Task: estimate the PET-OMAD-S (machine-learned potential) result for wurtzite LiF (ε_biax = +1% in the (0001) plane).
Answer: volume 10 Å³ per atom
In experiments on unstrained LiF (Fm-3m), the volume is 8.17 Å³/atom (diffraction).